Simulation summary

According to r²SCAN, Ag24ReP23S24 [Cm] has a ΔH_f of -0.13 eV per atom.
At the r2SCAN+rVV10 level, the (101) Ag2MgSiS4 surface [#121] shows a surface energy γ of 0.61 J m-2.
At the r²SCAN level, Ca3La2Ag3CrF18 [#1] (remark: the magnetic order is undecided) shows a magnetic moment per atom of 0.11 μB per atom.
In the lab, SrTeO3 (phase not stated) shows a density of 4.82 g/cm³. According to HSE, strontium tellurite [#14] has a calculated E_g^dir of 5.22 eV, a mass density of 5.02 g/cm^3 and an E_hull (compound itself excluded from the hull) of -16 meV/atom.
According to HSE, Ag2MgGeTe4 [#82] has a calculated E_gap of 1.11 eV.
According to r²SCAN, Y5AuTe4 [#2] (elements: metals) has a minimum site-exchange energy of two unlike atoms of 0.74 eV.
According to r²SCAN, YbZn2 [Imma] has a ΔH_f of -0.39 eV per atom.
According to r2SCAN+U, the (0001) BaNi4O8 surface [#166] (remark: with the H2O split) has an energy change upon H2O adsorption on a metal or metalloid ion of -1.91 eV.
Measurements on CaF2 (Fm-3m) find a volume of 13.59 Å³/atom (diffraction). According to r²SCAN, calcium difluoride [#225] has an average volume per atom of 13.4 Å^3/atom.
At the HSE level, ferrielectric copper indium thiophosphate shows a calculated E_g^dir of 2.65 eV and a calculated SOC-corrected band gap of 2.61 eV.
At the the study of a defect in DD-RSH-CAM (with r2SCAN+rVV10's lattice and size correction) level, interstitial H in anti-CdCl2-type Cs2O [R-3m] shows a defect acceptor level above the VBM (DD-RSH-CAM) of 3.22 eV, a depth of the deepest CTL from the closest band edge (DD-RSH-CAM functional) of 0.17 eV, a depth of the hydrogen interstitial donor level below the conduction band edge, from DD-RSH-CAM of 0.17 eV and a DD-RSH-CAM defect formation energy of the +1 hydrogen interstitial at the valence band edge (relative to gaseous H2) of -2.82 eV.
At the r²SCAN level, W3B2 [#70] shows a ΔH_f of -0.27 eV per atom.